Calculated properties

ordered Hf0.25Zr0.75Bi in #59, neutral zirconium-on-hafnium antisite defect, 32-atom cell by DFT-PBEsol -> density of electronic states g(E) within roughly 0.4 eV on either side of the Fermi level 0.602 states/eV per atom
Al9Ni2 in #14 by DFT-r2SCAN -> density of electronic states g(E) within roughly 0.4 eV on either side of the Fermi level 0.314 states/eV per atom
Zn2CoMn in #139 by DFT-PBEsol -> formation energy from the elements -0.03 eV atom⁻¹
ordered InP0.5As0.5 in #9 by sX-LDA -> calculated largest energy gap near the Fermi level 0.438 eV, calculated highest occupied to lowest unoccupied eigenvalue gap 0.438 eV
silver indium sulfide(100) slab in #31, 6.2 Å film by DFT-PBEsol -> calculated band gap E_g 1.21 eV; vs experiment: bulk AgInS2 (chalcopyrite, I-42d): band gap 1.87 eV (300 K)
copper germanium sulfide(010) slab in #44, 22.1 Å film by DFT-r2SCAN (remark: doubtful: the gap is so narrow that the bands may be crossed or inverted) -> calculated band gap E_g 0.03 eV; vs experiment: bulk Cu2GeS3 (Cc): band gap 1.65 eV (powder, 295 K, quantum-efficiency edge)
SnTiSe2Te2 in #10, freestanding sheet, 2 layers by r2SCAN+D3(BJ) (remark: doubtful: the k-mesh, or the interpolation on it, may be too coarse) -> density of electronic states g(E) within roughly 0.2 eV on either side of the Fermi level 0.272 states/eV per atom
chalcopyrite zinc tin phosphide, hafnium on the tin site, 1 in 8 by DFT-HSE06 (remark: doubtful: it includes the strain energy of another functional's geometry) -> substitutional energy -0.91 eV
Cd7Se5Te2 in #119, neutral cadmium-site vacancy (site 4 of 4), 28-atom cell by DFT-r2SCAN -> mean outward displacement of first-shell atoms from the defect site -0.420 Å, maximum change in position of a host atom 1.197 Å
Pb3SnSe4 in Pmn21, neutral Se vacancy (site 3 of 3), 32-atom cell by BEEF-vdW -> calculated largest energy gap near the Fermi level 0.271 eV, calculated highest occupied to lowest unoccupied eigenvalue gap 0.271 eV
Co7Y3Si2 in #12, gallium on the silicon site, 1 in 6 by DFT-PBEsol (remark: doubtful: it relaxed to a cell whose proportions differ from the given one's by over 8%) -> substitutional energy 1.10 eV
Pb8S3Se3Te2 in #6, neutral fluorine at an interstitial site, 32-atom cell, from the pure elements by SevenNet-l3i5 (machine-learned potential) -> E_f -2.54 eV
PdZrTe4 in #164, molybdenum on the zirconium site, 1 in 4 by DFT-HSE06 -> total magnetization of the cell 2.861 μ_B, maximum spin magnetic moment on a single atom 2.390 μ_B
UNa2I6 in #148, freestanding sheet, 1 layer by HSE06+D3(BJ) -> ionization potential (IP) 7.34 eV
La4RuGa2 in P1, neutral Ru-on-La antisite (site 4 of 8), 28-atom cell, from the pure elements by OFR2 (remark: doubtful: it includes the strain energy of another functional's geometry) -> E_f 1.53 eV
K3LaBr6 in R-3, (11-20) surface, 4.1 Å film by DFT-HSE06 -> ionization potential (IP) 6.66 eV